formula  symmetry  system  theory  remark  highest-frequency Γ mode without LO–TO splitting [1/cm]  measured
TlIn3H4O4  P1, no. 1  -  HSE06+D3(BJ)  without LO-TO splitting  4241  -
MoTa2VC3  R3m  -  SevenNet-0 (machine-learned potential)  without LO-TO splitting  641  -
InAlTe3  P21/m, no. 11  -  MACE-MPA-0+D3(BJ) (machine-learned potential)  without LO-TO splitting  354  -
gallium niobate  C2/m, no. 12  +4.5% (010) biaxial strain  r2SCAN meta-GGA  without LO-TO splitting  862  -
magnesium orthotitanate  Imma, no. 74  -  r2SCAN meta-GGA  without LO-TO splitting  815  Mg2TiO4 (alloy, Fd-3m): highest zone-centre phonon 728 cm⁻¹ (Raman spectroscopy)
ZnHfO3  R-3, no. 148  -  SevenNet-l3i5 (machine-learned potential)  without LO-TO splitting  634  -
YCuZnAl2  I4mm, no. 107  -  r2SCAN meta-GGA  without LO-TO splitting  316  -
CaPbHf2O6  Imm2, no. 44  +3% (100) biaxial strain  r2SCAN meta-GGA  without LO-TO splitting  776  -
Sr2HfTe4  Pbam, no. 55  -  DFT (PBEsol)  without LO-TO splitting  165  -
GdNi4In  F-43m  -  r2SCAN meta-GGA  without LO-TO splitting  286  -
RuCuAl2  Fm-3m, no. 225  -  PET-OMAD-S (machine-learned potential)  without LO-TO splitting  320  -
SiSe2  I-42d  -  r2SCAN meta-GGA  without LO-TO splitting  448  SiSe2 (bulk chain structure of edge-sharing tetrahedra, Ibam): highest zone-centre phonon 515 cm⁻¹ (Raman)